Calculated properties

Calculations on MnCoPt2Pd2Ni2 (space group Pmmm) (1 + 1 superlattice) with GGA-PBE yield a magnetic moment per atom of 1.04 μB per atom.
With rev-vdW-DF2, we obtain for a two-dimensional (2D) nanosheet of NbNI (2L, θ = 180°, I atop I) an electronic density of states near the Fermi level (within about 0.2 eV) of 0.545 states/eV per atom.
Calculations on Pt₄S₃Se₄Te (space group P3m1) with r²SCAN yield an electronic density of states near the Fermi level (within about 0.4 eV) of 0.518 states/eV per atom.
Calculations on Ta₂PSbS₂ (space group Cm) with GGA-PBEsol (remark: doubtful: it includes the strain energy of another functional's geometry) yield a formation energy per atom of -0.66 eV/atom.
With WC, we obtain for infinite-layer CaCoO₂ (space group P4/mmm) a magnetic moment per atom of 0.51 μB per atom.
With LDA, we obtain for AlGaN₂ (space group P3m1) (superlattice, 1/1 stacking) an electron band mass of 0.23 m_0.
Calculations on Pb₂Cd₂Se₂TeS (space group Pc) (superlattice, 2/2 stacking) with r²SCAN yield a computed energy gap of 0.79 eV.
With GGA-PBEsol, we obtain for tulameenite (FePt₂Cu) (remark: not the ground state) an electronic density of states near the Fermi level (within about 0.4 eV) of 0.762 states/eV per atom, a spin polarization ratio near the Fermi energy of -52.90 % and a highest spin moment of any atom of 3.253 μB.
With revPBE, we obtain for InGaAlAs₃ (space group Pm) (superlattice, 1/1 stacking) (remark: doubtful: it includes the strain energy of another functional's geometry) a formation energy per atom of -0.34 eV/atom.
With HSE06, we obtain for a two-dimensional (2D) nanosheet of tungsten disulfide a computed direct band gap of 2.386 eV.
In experiments on TiO2 (P42/mnm), the band gap is 3.0 eV (rutile). With GW (G0W0 from LDA), we obtain for rutile titanium dioxide a computed energy gap of 3.19 eV.
With GGA-PBEsol, we obtain for HfZrNb2N4 (space group Pmm2) (1 + 1 superlattice) an electronic density of states near the Fermi level (within about 0.4 eV) of 0.371 states/eV per atom.
Calculations on In3PAs2 (space group Imm2) with SevenNet-l3i5 (machine-learned potential) yield a transverse sound velocity v_t of the polycrystalline aggregate of 2.207 km s⁻¹ and a Θ_D (elastic) of 239.7 K.
When Ag2O (Pn-3m) is measured, the volume is 17.98 Å³/atom (diffraction). Calculations on cubic silver(I) oxide (space group Pn3̄m) with r²SCAN yield a mean atomic volume of 17.9 A^3/atom.
When Mo (Im-3m) is measured, the volume is 15.59 Å³/atom (diffraction). Calculations on molybdenum with PET-OMAD-S (machine-learned potential) yield a mean atomic volume of 15.3 A^3/atom.
With GGA-PBEsol, we obtain for HfCd2 (space group Fd-3m) a computed energy gap of 0.00 eV.
With GGA-PBE, we obtain for PdNiZn₂ (space group Pmmm) a mean atomic volume of 13.3 A^3/atom.
Calculations on InGaSb₂ (space group P3m1) with WC (remark: doubtful: it includes the strain energy of another functional's geometry) yield a formation energy per atom of -0.05 eV/atom.
With GGA-PBEsol, we obtain for SnGeO₄ (space group P4̄2₁m) (superlattice, 2/2 stacking) a volumetric mass density of 6.568 g/cc, a mean NN distance of 1.930 angstrom, a unit-cell parameter a of 4.597 angstrom, a c-axis length of 6.110 angstrom, a mean nearest-neighbour (NN) distance of tin for a coordination number of 6 of 2.048 angstrom and a mean nearest-neighbour (NN) distance of germanium for a coordination number of 6 of 1.922 angstrom.
With r²SCAN, we obtain for Rb₂Li₂SeS (space group Pmm2) (superlattice, 3/3 stacking) a formation energy per atom of -1.40 eV/atom.
Calculations on ZrTaSi2 (space group Pmn21) with r²SCAN yield an electronic density of states near the Fermi level (within about 0.4 eV) of 0.419 states/eV per atom.
Calculations on a two-dimensional (2D) nanosheet of LuTlPI (bilayer, 180° twist, Tl on top of I) with HSE06 (remark: doubtful: the run may have ended in a false, metastable or unconverged electronic or spin state) yield an ionisation energy of 5.73 eV.
Experimentally, TaSnS2 (P63/mmc) has a volume of 20.49 Å³/atom (diffraction). With PET-MAD-S 1.6 (machine-learned potential), we obtain for TaSnS₂ (space group P6₃/mmc) a mean atomic volume of 21.1 A^3/atom.
With PBE+D3(BJ), we obtain for MgCdGe2As4 (space group I-4) (1 + 1 superlattice) a formation energy per atom of -0.13 eV/atom.
With EAM (force field), we obtain for Mo₂NiAg (space group Pmm2) a mean atomic volume of 16.0 A^3/atom.
With PET-OMAD-S (machine-learned potential), we obtain for TiTaW (space group Imma) a formation energy per atom of 0.00 eV/atom.
Calculations on Li2CuHgSb2 (space group P3m1) (3 + 3 superlattice) with PBE+D3(BJ) yield an electronic density of states near the Fermi level (within about 0.4 eV) of 0.298 states/eV per atom.
In the lab, Ga0.5In0.5As (alloy, F-43m) shows a band gap of 0.75 eV. Calculations on InGaAs₂ (space group P4̄m2) with PBE+D3(BJ) yield a computed energy gap of 0.00 eV.
Calculations on a two-dimensional (2D) nanosheet of YInCl₂ (bilayer, parallel stacking, Cl over Cl) with LDA yield an electronic density of states near the Fermi level (within about 0.2 eV) of 0.973 states/eV per atom and a bilayer binding energy of 0.116 J m⁻².
Calculations on CoCu (space group P4/nmm) (superlattice, 2/2 stacking) with GGA-PBE yield a magnetic moment per atom of 0.78 μB per atom.
With MS2, we obtain for Na₂GaAlO₄ (space group P3̄m1) a computed energy gap of 1.48 eV.
Calculations on Pb₄GeCSn₂ (space group P4̄m2) (superlattice, 1/1 stacking) with LDA yield a computed energy gap of 0.00 eV.